DFT (PBEsol) run on cubic Li₂S(110), 8.0 Å thin film finished: specific surface energy = 0.57 J m-2
DFT (PBEsol) run on PbSbO₂I (P2₁/m) finished: calculated minimum vertical band gap = 2.317 eV [experimental value: PbSbO2I (alloy, I4/mmm): band gap = 2.48 eV (UV/Vis diffuse reflectance)]